First-principles data

## cadmium orthosilicate [Fddd]
SCAN results
elastic stiffness coefficient c33: 295 GPa
elastic stiffness coefficient c44: 24.7 GPa
elastic stiffness coefficient c66: 42.9 GPa

## cubanite (CuFe2S3) [Pnma]
PBE0 results
ΔHf: -0.7 eV atom⁻¹

## Os2RbO6 beta-pyrochlore
revPBE+D3 results
magnetic moment: 0.0 μB/atom

## titanium trisulfide [P2_1/m]
r2SCAN+D4 results
remark: the highest of several in any direction
longitudinal optical phonon frequency at the Γ point: 573 cm⁻¹

## Sn3MgCs2Se8 [P2_12_12_1]
LDA results
atomic volume: 31 Å^3/atom
lab value: volume 33.29 Å³/atom (293 K, diffraction)

## beta-gallium(II) sulfide, geometry from r2SCAN plus rVV10 nonlocal correlation
r2SCAN+rVV10 with independent particles and r2SCAN+rVV10's gap, where absorption reaches 1 per μm results
remark: by direct transitions alone, 0.65 eV above the indirect gap
computed Eg^opt: 2.51 eV
lab value: band gap 2.5 eV

## uranium diarsenide [P4/nmm]
optB88-vdW results
ΔHf: -0.7 eV atom⁻¹
lab value: formation enthalpy -251 kJ/mol (298 K)

## bismuth telluroiodide [P3m1]
HSE06 results
lattice constant a: 4.381 Å
cell parameter along the c axis: 7.719 Å
lab value: a = 4.31, c = 6.83 Å (CdI2 type (C6))